| Crystal | Space group | System | lab value | Theory | Remark | Result |
|---|---|---|---|---|---|---|
| Bi4Sb2Se3 | P-3m1 | on the lattice of Bi4As2Se3 | - | HSE06+D3 | - | lowest optical phonon at the zone centre (negative if imaginary) 23.55 cm⁻¹ |
| Ta3C2 | P-3m1 | - | - | r2SCAN+SOC | - | energy of formation -0.66 eV/atom |
| Zr2Pt2Se7Te | P3m1 | - | - | optB86b-vdW | - | density of states within about 0.4 eV of the Fermi level 0.252 states/eV per atom |
| BSeF | R3m | - | - | DFT (LDA) | without LO-TO splitting | top optical phonon 1227 cm-1 |
| Zn5MgS6 | C2/m | - | - | SevenNet-0 (machine-learned potential) | - | lowest optical phonon at the zone centre (negative if imaginary) 51.39 cm⁻¹ |
| cubic zinc(II) sulfide | - | - | band gap 3.7 eV (295 K, optical transmission) | vdW-DF-cx | - | calculated band gap 2.07 eV |
| In4SbN3 | P-43m | - | - | DFT (r2SCAN) | - | volume 19.7 Å³/atom |
| NaLiMgTe2 | P3m1 | - | - | DFT-PBEsol | - | bulk modulus 25 GPa |